{"formula": "Rb2Li2SeTe", "sg": "P4mm, #99", "xc": "HSE06 hybrid DFT", "volume [Å³/atom]": 29.5}
{"formula": "ScCrW4", "sg": "Cm, #8", "case": "at 6 GPa", "xc": "r2SCAN meta-GGA", "density of states within about 0.2 eV of the Fermi level [states/eV per atom]": 0.663}
{"formula": "ZnZr4In5", "sg": "P4/mmm", "xc": "HSEsol", "density of states within about 0.2 eV of the Fermi level [states/eV per atom]": 0.472}
{"formula": "TiNb2Ru4Al", "sg": "R-3m, #166", "xc": "HSE06 hybrid DFT", "calculated band gap [eV]": 0.00}
{"formula": "La4PdAg3", "sg": "Pmm2, #25", "case": "+1.5% biaxial strain in the (001) plane", "xc": "BLYP", "density of states within about 0.2 eV of the Fermi level [states/eV per atom]": 1.040}
{"formula": "Cu4Ag2Al9", "sg": "C2/m, #12", "xc": "DFT-LDA", "density of states within about 0.4 eV of the Fermi level [states/eV per atom]": 0.324}
{"formula": "SnPtS2Te2", "sg": "Imm2, #44", "xc": "DFT (PBEsol)", "formation energy [eV/atom]": -0.28}
{"formula": "Ba2MoWO6", "sg": "Fm-3m, #225", "xc": "WC", "remark": "doubtful: it includes the strain energy of another functional's geometry", "formation energy [eV/atom]": -2.48}
{"formula": "SiGeS4", "sg": "I-4", "case": "-1% biaxial strain in the (100) plane", "xc": "HSE06 hybrid DFT", "calculated band gap [eV]": 3.69}
{"formula": "RuPdAs", "sg": "F-43m", "xc": "HSE06 hybrid DFT", "density of states within about 0.2 eV of the Fermi level [states/eV per atom]": 0.337, "mean Fermi velocity [10⁵ m/s]": 8.457, "shear modulus (Hill average) [GPa]": 80.28, "Young's modulus (Hill average) [GPa]": 213.1, "elastic constant C11 [GPa]": 368.4, "elastic constant C12 [GPa]": 123.9}
{"formula": "B-Ta2O5", "sg": "C2/c, #15", "case": "+2.25% uniaxial strain along [100]", "xc": "MACE-MPA-0 (machine-learned potential)", "volume [Å³/atom]": 12.5, "experiment": "unstrained Ta2O5 (Pmmm): volume 12.73 Å³/atom (diffraction)"}
{"formula": "Al4NPAs2", "sg": "P-4m2, #115", "xc": "MACE-MPA-0 (machine-learned potential)", "remark": "doubtful: it relaxed to a cell whose proportions differ from the given one's by over 8%; without LO-TO splitting", "highest zone-center phonon frequency [cm-1]": 460}